{"formula": "HfNb2TiC4", "sg": "C2/m", "case": "-1.5% biaxial strain in the (100) plane", "xc": "DFT (LDA)", "DOS near E_F (about ±0.2 eV) [states/eV per atom]": 0.315, "E_strained − E_unstrained [meV/atom]": 9.595, "mean biaxial stress (tension positive) [GPa]": -9.614}
{"formula": "ordered Zr₀.₅Hf₀.₅O₂", "sg": "P4̄m2", "case": "pressurized to 12 GPa", "xc": "DFT (r2SCAN)", "conduction-band effective mass [m_e]": 0.84}
{"formula": "FeSnF₄", "sg": "Cmmm", "xc": "DFT (r2SCAN)", "maximum site-projected spin moment [μB]": 3.718}
{"formula": "delafossite CuInO₂", "sg": "R3̄m", "case": "(112̄0) biaxial strain, ε = +2.25%", "xc": "DFT-PBE", "E_strained − E_unstrained [meV/atom]": 10.80, "mean biaxial stress (tension positive) [GPa]": 5.184}
{"formula": "PdNi₂", "sg": "P3̄m1", "xc": "EAM (force field)", "K_0 [GPa]": 144}
{"formula": "fcc Ag", "measured": "bulk modulus 100.7 GPa (300 K)", "xc": "DFT-PBE", "K_0 [GPa]": 91}
{"formula": "MgCd2ZnO4", "sg": "Pm", "case": "+3.6% biaxial strain in the (001) plane", "xc": "MACE-MPA-0 (machine-learned potential)", "volume [A^3/atom]": 14.9}
{"formula": "GaAlP2", "sg": "P-4m2", "xc": "rSCAN", "volume [A^3/atom]": 20.5}
{"formula": "Zn₂CrAs₂O₉", "sg": "P1", "xc": "PBE+U", "total magnetic moment per atom [Bohr magnetons per atom]": 0.14}
{"formula": "moissanite-6H (SiC)", "case": "P63mc configuration 1 prior to optimization", "xc": "DFT-PBE", "energy difference ΔE with respect to the R3m phase [meV/atom]": -0.08}
{"formula": "CdHgSSe", "sg": "P3m1", "xc": "PBEsol+D3", "single-crystal elastic constant C33 [GPa]": 89.57, "single-crystal elastic constant C44 [GPa]": 11.72, "ν_VRH": 0.409, "isotropic aggregate V_P [km/s]": 3.622, "v_t (polycrystal) [km/s]": 1.423, "Debye temperature from elastic constants [K]": 162.9}
{"formula": "VOSe", "sg": "Cmmm", "case": "uniaxial strain ∥ [100]: -3.6%", "xc": "DFT-PBE", "DOS near E_F (about ±0.2 eV) [states/eV per atom]": 0.624, "spin polarization near the Fermi level [%]": 74.89, "maximum site-projected spin moment [μB]": 1.461}
{"formula": "CoNi₆Cu", "sg": "P4/mmm", "xc": "DFT-PBEsol", "length of lattice vector a [Å]": 3.474, "lattice constant c [Å]": 6.948, "theoretical density [g cm⁻³]": 9.400, "average distance from each atom to its closest neighbor [Å]": 2.442, "minimum distance from Cu to its nearest neighbors [Å]": 2.456, "longest Cu bond length in the first coordination shell [Å]": 2.476}
{"formula": "NaCoHf2F11", "sg": "C2/m", "xc": "PBE+U", "volume [A^3/atom]": 14.5}
{"formula": "MgSnAs₂", "sg": "Ima2", "xc": "HSEsol", "theoretical energy band gap [eV]": 0.00}
{"formula": "ordered Sc₀.₇₅Al₀.₂₅N", "sg": "P3m1", "case": "at the lattice parameters of In₃AlN₄", "xc": "DFT-PBE", "Hill shear modulus [GPa]": 57.03, "isotropic Young's modulus in the Voigt–Reuss–Hill (VRH) scheme [GPa]": 145.3, "single-crystal elastic constant C11 [GPa]": 195.9, "single-crystal elastic constant C12 [GPa]": 73.81, "single-crystal elastic constant C13 [GPa]": 66.12}
{"formula": "Sr₂Mg₃As₂O₂", "sg": "I4/mmm", "xc": "hybrid DFT (HSE06)", "theoretical direct band gap [eV]": 2.044}
{"formula": "TaNbSe₅", "sg": "Cmcm", "case": "pressurized to 2 GPa", "xc": "DFT-PBE", "DOS near E_F (about ±0.4 eV) [states/eV per atom]": 0.497}
{"formula": "W₂Si₃C₅", "sg": "I4̄m2", "case": "(001) biaxial strain, ε = -2%", "xc": "DFT (r2SCAN)", "length of lattice vector a [Å]": 3.084, "lattice constant c [Å]": 23.48, "theoretical density [g cm⁻³]": 7.614, "average distance from each atom to its closest neighbor [Å]": 1.911, "minimum distance from W to its nearest neighbors [Å]": 1.980, "longest W bond length in the first coordination shell [Å]": 2.067}
{"formula": "CoRu3Ni2Si3", "sg": "I-4m2", "xc": "SevenNet-l3i5 (machine-learned potential)", "single-crystal elastic constant C11 [GPa]": 261.8, "single-crystal elastic constant C12 [GPa]": 290.9, "single-crystal elastic constant C13 [GPa]": 255.8, "single-crystal elastic constant C33 [GPa]": 264.5, "single-crystal elastic constant C44 [GPa]": 20.80}
{"formula": "Co2Ag2Al3", "sg": "Cm", "xc": "LDA (VWN)", "DOS near E_F (about ±0.2 eV) [states/eV per atom]": 0.500}
{"formula": "monoclinic Ba₂BiTaO₆", "case": "(001) biaxial strain, ε = -0.5%", "measured": "Ba2BiTaO6 (R-3): band gap 3.2 eV (film, 40 nm, optical absorption)", "xc": "PBE0@PBE", "theoretical direct band gap [eV]": 4.255}
{"formula": "Eu₂PtAu", "sg": "Fm3̄m", "case": "(001) biaxial strain, ε = +2.4%", "xc": "DFT-PBEsol", "remark": "doubtful", "DOS near E_F (about ±0.2 eV) [states/eV per atom]": 1.628, "spin polarization near the Fermi level [%]": 71.00}
{"formula": "YBCO (YBa2Cu3O7)", "case": "-1% biaxial strain in the (001) plane", "measured": "unstrained YBa2Cu3O7 (Pmmm): volume 13.24 Å³/atom (diffraction)", "xc": "DFT-PBEsol", "volume [A^3/atom]": 12.8}
{"formula": "orthorhombic tridymite (SiO₂)", "sg": "C222₁", "measured": "volume 15.08 Å³/atom (diffraction)", "xc": "non-SCC DFTB (tight binding)", "volume [A^3/atom]": 13.9}
{"formula": "InGa₂Al₂N₅", "sg": "R3m", "case": "uniaxial strain ∥ [11̄00]: +1.5%", "xc": "DFT-PBEsol", "direction-averaged hole mass m_h (harmonic mean) [m_e]": 0.608, "E_strained − E_unstrained [meV/atom]": 1.998, "uniaxial stress σ (positive in tension) [GPa]": 3.742}
{"formula": "PbCl2-type BaI₂", "case": "uniaxial strain ∥ [100]: +0.75%", "xc": "DFT-PBE", "E_strained − E_unstrained [meV/atom]": 0.152, "uniaxial stress σ (positive in tension) [GPa]": 0.146}
{"formula": "AgCuAl", "sg": "C2/m", "case": "(001) biaxial strain, ε = -1.5%", "xc": "DFT (r2SCAN)", "volume [A^3/atom]": 14.4}
{"formula": "NiSi₂", "sg": "Fm3̄m", "case": "(111) biaxial strain, ε = +2%", "measured": "unstrained NiSi2 (Fm-3m): density 4.8 g/cm³ (300 K); unstrained NiSi2 (fluorite, Fm-3m): a = 5.395 Å", "xc": "DFT-PBE", "length of lattice vector a [Å]": 5.489, "theoretical density [g cm⁻³]": 4.618, "average distance from each atom to its closest neighbor [Å]": 2.349, "minimum distance from Ni to its nearest neighbors [Å]": 2.349, "longest Ni bond length in the first coordination shell [Å]": 2.386, "out-of-plane strain ε_⊥ for the (111) orientation [%]": -1.552}
{"formula": "Pb₂CrTaO₆", "sg": "Fm3̄m", "xc": "PBE+U", "formation enthalpy [eV/atom]": -2.37}
{"formula": "Hf₄CN₂", "sg": "Cmme", "xc": "DFT-PBE", "DOS near E_F (about ±0.4 eV) [states/eV per atom]": 0.475}
{"formula": "Ni₃Cu₃Sn₂", "sg": "Pm", "case": "pressurized to 3 GPa", "xc": "revPBE", "volume [A^3/atom]": 13.7}